DFT results

As measured, unstrained MgGeN2 (Pna21) has a density of 4.41 g/cm³ (X-ray density, X-ray powder diffraction). Calculations on MgGeN2 (P21/c) (+1% biaxial strain in the (010) plane) with PBEsol yield a lattice constant a of 5.594 Å, a lattice constant b of 6.454 Å, a lattice constant c of 5.597 Å, a density of 4.110 g/cm³, a mean distance to the nearest neighbour of 1.920 Å and a shortest distance from N to its first shell of neighbours of 1.883 Å.

With RPBE, we obtain for CoNiO2 (R-3m) a net magnetic moment of 0.25 μB per atom.

As measured, VN (Fm-3m) has a volume of 8.79 Å³/atom (diffraction). With GFN1-xTB (tight binding), we obtain for rock-salt vanadium(III) nitride (Fm-3m) a volume of 8.3 Å³ per atom.

Calculations on In3GaN4 (Pm) with SevenNet-0 (machine-learned potential) yield a volume of 14.9 Å³ per atom.

Calculations on InAl2Sb3 (P3m1) with SevenNet-l3i5 (machine-learned potential) yield a lowest optical phonon at the zone centre (negative if imaginary) of 31.95 cm⁻¹.

Calculations on YSc3Al2N6 (Cm) with PBE+D2 (remark: doubtful: it includes the strain energy of another functional's geometry) yield a formation energy of -1.59 eV per atom.

With PET-OMat-S (machine-learned potential), we obtain for PtPdNiSi (Pmc21) a shear modulus (Hill average) of 44.40 GPa, a Young's modulus (Hill average) of 122.8 GPa, a Poisson's ratio (Hill average) of 0.382, a longitudinal speed of sound in a polycrystal of 4.500 km/s, a transverse speed of sound in a polycrystal of 1.964 km/s and an elastic Debye temperature of 273.9 K.

Calculations on ordered Ga2.5Al0.5N2P (P3m1) ((0001)-plane biaxial strain: -4.5%) with PBE yield a density of states within about 0.4 eV of the Fermi level of 0.122 states/eV per atom, an energy relative to the unstrained cell of 48.44 meV/atom and a mean in-plane stress, positive in tension of -12.69 GPa.